Simulation summary

delta-WN (space group P-6m2), -0.8% biaxial strain in the (0001) plane; PBEsol; strain normal to the (0001) plane 0.525 %
cubic HfNb₃N₄ (space group #221); PBEsol; volume 10.7 Å³ per atom
orthorhombic CoSO₄ (space group #63), at p = 4.5 GPa; r2SCAN; volume 10.5 Å³ per atom [observed: CoSO4 (Pnma) at ambient pressure: volume 11.45 Å³/atom (diffraction)]
KTlTeCl6 (space group P4/nmm); HSE06@PBE; calculated band gap 3.01 eV
1T-TiSe₂ (space group #164), at p = 2 GPa; LDA (remark: doubtful: it includes the strain energy of another functional's geometry); enthalpy relative to the P42/nmc structure -349.0 meV/atom
MnPtAs (space group F-43m), no spin; PBE (remark: doubtful: it includes the strain energy of another functional's geometry); energy relative to the ferromagnetic start 1954 meV per Mn atom
HfPbSiGeO8 (space group Imm2); PBE; mean electron mass 0.21 electron masses
ZrPdS4 (space group P2/m), -1.2% biaxial strain in the (100) plane; r²SCAN+rVV10 (remark: without LO-TO splitting); top optical phonon 343 cm⁻¹
tetragonal LaOBiTe₂ (space group #129); r²SCAN+rVV10; volume 29.0 Å³ per atom
tetragonal LiScCoH₅ (space group #129), biaxially strained by +3% in the (001) plane; PBE; volume 8.8 Å³ per atom
orthorhombic Si₂GeO₆ (space group #21), biaxially strained by +2% in the (001) plane; PBEsol (remark: doubtful); hole mass (harmonic mean over directions) 2.645 m_e
4H hexagonal Ag, initial space group P63/mmc; revPBE (remark: doubtful); mean Fermi velocity 13.56 10⁵ m/s
monoclinic SrFe₂SiO₆ (space group #5); PBE+U; net moment 0.00 μB per atom
hexagonal K₅NaS₃ (space group #189); PBE; volume 33.8 Å³ per atom
tetragonal Cs₂CdPbBr₆ (space group #123), +3% (100) biaxial strain, out-of-plane dimension fixed; PBEsol; calculated band gap 0.68 eV
rhombohedral Co₂CuAl₂ (space group #160); EAM (force field); elastic constant C44 34.38 GPa; Poisson's ratio (Hill average) 0.319; longitudinal speed of sound in a polycrystal 4.735 km/s; transverse speed of sound in a polycrystal 2.444 km/s; elastic Debye temperature 343.5 K